How well do first-principles methods describe EuTl2 (P63/mmc)?

Lattice constant a
- calculated, PBEsol: 5.038 Å
- measured: 5.035 Å (diffraction)

Lattice constant c
- calculated, PBEsol: 7.781 Å
- measured: 7.964 Å (powder, diffraction)

Volume
- calculated, r2SCAN: 30.01 Å³/atom
- calculated, MACE-MPA-0 (machine-learned potential): 31.29 Å³/atom
- calculated, PBEsol: 28.5 Å³/atom
- calculated, PET-OMat-S (machine-learned potential): 31.06 Å³/atom
- measured: 29.14 Å³/atom (diffraction)